Al<sub>2</sub>PBi [R3m, no. 160], in the unit cell of Al<sub>2</sub>PSb by PBEsol => mean nearest-neighbour (NN) spacing 2.439 angstrom, ⟨d⟩ from the Bi site to its 4 NNs 2.633 angstrom
rhombohedral antimony selenide by TASK => calculated band gap E<sub>g</sub> 0.30 eV [experiment: Sb2Se3 (phase not stated): band gap 1.2 eV (direct, approximate value)]
TaHf<sub>5</sub>N<sub>6</sub> [Amm2, no. 38], biaxially strained by +1.6% in the (001) plane by PBE => average volume per atom 11.8 A^3/atom
ZnCdTe<sub>2</sub> [R3m, no. 160], at 1 gigapascals by PBE => average volume per atom 32.0 A^3/atom
BaB<sub>2</sub>S<sub>4</sub> [Cc, no. 9], biaxially strained by +2.4% in the (100) plane by HSE06@PBE => calculated min. direct gap 3.741 eV
Ni<sub>3</sub>Ir<sub>2</sub>RuSi<sub>3</sub> [Amm2, no. 38] by PBE => D(E) averaged from about 0.2 eV below to about 0.2 eV above E<sub>F</sub> 0.508 states/eV per atom
NbTa<sub>3</sub>O<sub>10</sub> [Pm, no. 6], at 20 gigapascals by HSE06@PBE => calculated band gap E<sub>g</sub> 4.09 eV
Cd2MgBr6 [P-3m1] by WC => formation energy per atom -1.08 eV atom⁻¹
NiCo<sub>2</sub>Fe<sub>2</sub> [I4mm, no. 107] by MACE-MPA-0 (machine-learned potential) => bulk elastic modulus 151 GPa
AlB2N3 [C2/m], at 0.5 GPa by LDA => average volume per atom 9.6 A^3/atom
tin ditelluride (SnTe<sub>2</sub>) [Fd-3m, no. 227] by LDA => average volume per atom 29.6 A^3/atom
Pb<sub>6</sub>S<sub>3</sub>Se<sub>2</sub>Te [P4/mmm, no. 123], at 0.5 gigapascals by PBEsol => lattice parameter a 4.283 angstrom, c-axis lattice parameter 18.13 angstrom, calculated density 8.111 g cm⁻³, mean nearest-neighbour (NN) spacing 2.991 angstrom, d<sub>min</sub>(Se–first shell) 2.964 angstrom, distance from selenium to the furthest atom in its first coordination sphere 3.029 angstrom
In3PAsSb [Cm], -1.2% biaxial strain in the (001) plane by MACE-MPA-0 (machine-learned potential) => strain-induced change in total energy 1.851 meV per atom, average in-plane stress (tensile positive) -0.814 GPa
C14 Laves phase Fe<sub>2</sub>Nb, -4.5% biaxial strain in (0001), no Poisson relaxation by SevenNet-0 (machine-learned potential) => strain-induced change in total energy 63.85 meV per atom, average in-plane stress (tensile positive) -21.48 GPa
HgPNI<sub>2</sub> [Amm2, no. 38], at 1 gigapascals by optB88-vdW (remark: doubtful: the k-points may have missed a band edge, or a crossing of bands) => electron effective mass 0.82 m0
SnGeO2 [P21/m] by HSE06@PBE => calculated band gap E<sub>g</sub> 1.93 eV
GeSSe [C2], I212121 order by PET-OMAD-S (machine-learned potential) => average volume per atom 24.9 A^3/atom
Ta<sub>5</sub>MoHf<sub>4</sub>Si<sub>6</sub> [P3, no. 143] by PBE (remark: doubtful: it includes the strain energy of another functional's geometry) => formation energy per atom -0.60 eV atom⁻¹
Hf4Se3S5 [Cm], Cm order with 50% unlike pairs by PBE+D3(BJ) => formation energy per atom -1.56 eV atom⁻¹
Al<sub>5</sub>CoNbTi [P4/mmm, no. 123] by PBE => C<sub>33</sub> 220.3 GPa, C<sub>44</sub> 89.47 GPa, Poisson's ratio (Hill) 0.248, polycrystalline P-wave velocity 7.082 km/s, isotropic aggregate V<sub>S</sub> 4.102 km/s, θ<sub>D</sub> from the mean sound velocity 546.9 K
GaInN<sub>2</sub> [I-42d, no. 122] by PBE => calculated density 6.410 g cm⁻³, mean nearest-neighbour (NN) spacing 2.031 angstrom, lattice parameter a 4.820 angstrom, c-axis lattice parameter 9.480 angstrom, minimum distance from Ga to any other atom 1.981 angstrom
Zn<sub>6</sub>SSe<sub>5</sub> [P3m1, no. 156] by PBEsol => direction-averaged hole mass m<sub>h</sub> (harmonic mean) 0.285 m0
NiCo<sub>2</sub>RuSi<sub>8</sub> [C2/m, no. 12] by r2SCAN => average volume per atom 13.2 A^3/atom
CrFeBSb [Pmn21] by PBE => electron spin polarization in an energy window around E<sub>F</sub> 3.12 %, highest spin magnetic moment among all atomic sites 2.143 μB
Al<sub>3</sub>As<sub>2</sub>Sb [I-4m2, no. 119] by PBE+D3(BJ) => formation energy per atom -0.28 eV atom⁻¹
Co<sub>2</sub>Fe<sub>5</sub> [Fmmm, no. 69], biaxially strained by -1.2% in the (001) plane by EAM (force field) => average volume per atom 11.3 A^3/atom
MoTaW2 [P4/mmm] by MS2 => formation energy per atom -0.07 eV atom⁻¹
MoPtSe<sub>4</sub> [P2/m, no. 10], at 1 gigapascals by rev-vdW-DF2 => lattice parameter a 5.390 angstrom, b lattice parameter 3.526 angstrom, c-axis lattice parameter 6.557 angstrom, calculated density 8.089 g cm⁻³, mean nearest-neighbour (NN) spacing 2.538 angstrom, ⟨d⟩ from the Se site to its 3 NNs 2.546 angstrom
Ru<sub>6</sub>MgAs<sub>2</sub>P<sub>2</sub> [Amm2, no. 38] by PET-MAD-S 1.6 (machine-learned potential) (remark: without LO-TO splitting) => ω<sub>max</sub>(Γ) 394 cm^-1
AlGa<sub>3</sub>N<sub>4</sub> [Pm, no. 6], uniaxial [010] strain of +2.4% by vdW-DF-C09 => direction-averaged hole mass m<sub>h</sub> (harmonic mean) 0.575 m0
silica (SiO<sub>2</sub>) [P3<sub>1</sub>21, no. 152] by GW (G₀W₀@PBE) => calculated band gap E<sub>g</sub> 9.02 eV [experiment: band gap 8.6 eV (XPS valence edge plus core-level electron energy loss onset)]
Ga5PSb4 [I-4] by PBEsol => formation energy per atom -0.16 eV atom⁻¹